{"formula": "ErWC2", "sg": "Pnma", "case": "(001) face", "xc": "DFT (r2SCAN)", "specific surface energy [J/m^2]": 2.06}
{"formula": "GaAlSb2", "sg": "R3m", "xc": "DFT (r2SCAN)", "m*_DOS,e [mₑ]": 0.07, "DOS effective mass m_d* for holes [mₑ]": 1.12, "smallest vertical gap to the next band up among states near the conduction band edge [eV]": 1.08, "lightest principal electron mass [mₑ]": 0.06, "maximum directional electron effective mass [mₑ]": 0.11, "energy separation between the CBM and the opposite-spin conduction band edge [eV]": 0.00}
{"formula": "BaBi2O4", "sg": "C2/m", "xc": "derived from AMSET without the carriers' screening of phonons (r²SCAN's bands fitted to HSE06's, with spin-orbit coupling), and from the phonons' Boltzmann equation (r²SCAN+rVV10)", "peak p-type ZT at 600 K with the lattice thermal conductivity scaled from 300 K": 0.14}
{"formula": "Ca2Ir2Si", "sg": "C2/c", "xc": "r²SCAN+rVV10", "crystallographic density D_x [g/cm3]": 8.20, "formation energy with respect to competing phases [meV atom⁻¹]": -62, "crystal binding energy relative to isolated atoms [eV atom⁻¹]": 5.66, "DOS at the Fermi level [per eV per atom]": 0.23}
{"formula": "HoAl3Cl12", "sg": "P3_112", "xc": "DD-RSH-CAM", "remark": "4f levels left out", "theoretical difference between the lowest direct and fundamental band gaps (E_dir − E_g) in DD-RSH-CAM [eV]": 0.00}
{"formula": "FeGeSbO6", "sg": "P4_2nm", "xc": "HSE06, on the structure from r²SCAN+U, of the electrons alone, at long wavelengths", "index of refraction (n)": 2.098, "birefringence Δn": 0.123}
{"formula": "Heusler Co2MnSn", "xc": "Meep, on r²SCAN", "wire-grid PER at 365 nm [dB]": 28.2, "WGP transmittance at 365 nm [%]": 67}
{"formula": "LiGe2N3", "sg": "Cmc2_1", "xc": "hybrid DFT (HSE06)", "theoretical E_g [eV]": 4.43, "experiment": "band gap = 4.16 eV"}